Simulation summary

1. Li1 Mo1 O6 Ta1 [P4̄2₁m], pH: 7: a Pourbaix diagram (r2SCAN, with tabulated energies of ions and oxides) thermodynamic driving force for aqueous decomposition at pH 7 and a potential of 1.23 V 0.09 eV/atom, proportion of atoms other than O and H forming aqueous or gaseous species at 1.23 V and pH 7 64 %, volume of oxygen-bearing solid decomposition products relative to the original volume at 1.23 V and pH 7 0.5
2. Ba2 Lu1 O6 Os1 [Fm3̄m]: r²SCAN reaction energy for O₂ evolution 5.58 eV per molecule, mass loss as O₂ in the first decomposition step 5.4 %